At the LDA level, MnPd2Li [Fm-3m, No. 225] shows a volume of 13.1 Å³/atom.
At the OFR2 level, TaMo2Si2C5 [P3m1, No. 156] shows a volume of 12.0 Å³/atom.
According to PBEsol, CsCaSbCl6 [P312, No. 149] (-0.5% biaxial strain parallel to (0001)) has a volume of 35.4 Å³/atom.
According to r2SCAN, ordered Si0.5Ge0.1Sn0.4 [R3m, No. 160] (+0.5% biaxial strain parallel to (10-10)) has a volume of 26.2 Å³/atom.
At the LDA level, MgYCu2 [Fm-3m, No. 225] shows a volume of 16.9 Å³/atom.
According to PBEsol, ZrTa2C3 [I4/mmm, No. 139] (under uniaxial strain of +1.2% in the [100] direction) has a volume of 11.5 Å³/atom.
At the PET-OMat-S (machine-learned potential) level, Lu5IrIn4 [P4/mmm, No. 123] shows a volume of 23.9 Å³/atom.
At the HSE06 level, Rb2SBr4 [I4/mmm, No. 139] shows a volume of 39.1 Å³/atom.
According to PBEsol, CaTiGe2O7 [C2] has a volume of 12.4 Å³/atom.
According to vdW-DF2, fluorite-type lead(IV) oxide (pressure: 1.5 GPa) has a volume of 14.0 Å³/atom. Experimentally, PbO2 (P42/mnm) at ambient pressure has a volume of 13.87 Å³/atom (diffraction).
At the PBEsol level, La2Si2O7 (lanthanum disilicate) [C2/m, No. 12] shows a volume of 14.5 Å³/atom. Measurements on La2Si2O7 (P-1) find a volume of 13.17 Å³/atom (diffraction).
At the PET-OMat-S (machine-learned potential) level, CoAsS (cobalt arsenic sulfide) [P2/m, No. 10] shows a volume of 15.2 Å³/atom. Measurements on CoAsS (Pca21) find a volume of 14.49 Å³/atom (diffraction).